First-principles data

compound, symmetry, case, functional, result, experiment
VWO₄, Cmmm, -, r2SCAN+U, formation enthalpy -2.33 eV atom⁻¹, -
luzonite-type In₀.₂₅Ga₀.₇₅As, -, -, "r2SCAN+rVV10 with independent particles and G0W0's gap, where absorption reaches 1 per μm", absorption onset (α = 1 μm⁻¹) 1.09 eV, -
ordered Ga₀.₅Al₀.₅S, R3m, -, r2SCAN+rVV10, formation enthalpy -0.91 eV atom⁻¹, -
CaHfSi₂O₇, C2, -, DFT (r2SCAN), cell volume per atom 12.3 Å³ per atom, -
HgSbP, P3m1, -, r2SCAN+rVV10, formation enthalpy 0.12 eV atom⁻¹, -
BaZn₂N₂, I4₁/amd, temperature: 300, "derived from AMSET without the carriers' screening of phonons (r2SCAN's bands fitted to HSE06's, with spin-orbit coupling), and from the phonons' Boltzmann equation (r2SCAN)", "dimensionless figure of merit at 600 K, optimized over hole concentration, with the phonon thermal conductivity scaled from 300 K 0.16", -
rhombohedral YOF, R-3m, -, DD-RSH-CAM with spin-orbit coupling, calculated bandgap 8.53 eV, band gap = 7.2 eV (powder)
CeAl, Pm-3m, -, time-dependent r2SCAN, main EELS peak energy (TDDFT) 13.5 eV, -
rock-salt ThN, Fm-3m, spin-orbit: if heavy, "the bands' velocities (r2SCAN, with PBEsol's spin-orbit correction)", "r²SCAN intraband plasma frequency with spin-orbit coupling correction, if any 6.72 eV", -
Be₂ZnPo₃, Fdd2, -, DFT (r2SCAN), cell volume per atom 27.2 Å³ per atom, -
FeCo₃Ni₄, P4/mmm, -, DFT (r2SCAN), cell volume per atom 10.8 Å³ per atom, -
1T'''-MoS₂, -, (101̄3) surface, r2SCAN+rVV10, surface energy 0.42 J m⁻², -
Be₂Si₈C₉, P4̄m2, -, hybrid DFT (HSE06), calculated bandgap 1.54 eV, -
Hg₃Cd₅As₄Br₄, P2/m, -, r2SCAN+rVV10, interband spacing to the next-higher band at the electron band edge 0.72 eV; minimum energy spacing between the highest and second-highest valence bands near the band edge 0.22 eV; hole effective mass in the lightest direction 0.18 m_e; hole effective mass in the heaviest direction 1.87 m_e; absolute VBM offset between spin channels 0.00 eV; separation ΔE between the top valence band and the next lower band at the hole band edge 0.99 eV, -
ErFe₂B₂C, I4/mmm, -, DFT (r2SCAN), formation enthalpy -0.39 eV atom⁻¹, -
In₃Se₄, C2/m, -, r2SCAN+rVV10, current spin polarization (I_maj − I_min)/(I_maj + I_min) 0.00 %; √⟨v_F²⟩ 8.80 10⁵ m/s; lowest plasma frequency ωp along any direction 1.89 eV; product of bulk resistivity and electron mean free path 34.5 10⁻¹⁶ Ω m²; ρλ along the best axis 24.9 10⁻¹⁶ Ω m²; resistivity times electron mean free path along the axis where the product is largest 114.5 10⁻¹⁶ Ω m², -
PbCuCrS₃, Cmcm, -, r2SCAN+rVV10, bulk modulus 75 GPa, -
SbAs7Cl20, P1, -, rev-vdW-DF2, theoretical density 2.62 g/cc; ΔE vs. competing phases 82 meV/atom, -
BiCl₃, R3̄c, -, DFT (r2SCAN), formation enthalpy -1.14 eV atom⁻¹, BiCl3 (phase not stated): formation enthalpy = -379.1 kJ/mol (298 K)
GaN, I432, -, DFT (r2SCAN), shear modulus G 47 GPa; elastic modulus 125 GPa, "GaN (P63mc): shear modulus = 123 GPa (isotropic average of measured elastic constants), Young's modulus = 308 GPa (single crystal)"
Rb₁₆Th₈Se₂₅, P1, -, r2SCAN+rVV10, magnetization M 0.00 Bohr magnetons per atom, -
SrCaSnSiO₄I₂, P1̄, -, DFT (r2SCAN), shear modulus G 13 GPa; elastic modulus 33 GPa, -
Th₄OsCSb₂, P3̄m1, -, DFT (r2SCAN), formation enthalpy -0.66 eV atom⁻¹, -
KTl₃Mn₂Sn₂Te₈, P222, -, r2SCAN+rVV10, bulk modulus 26 GPa, -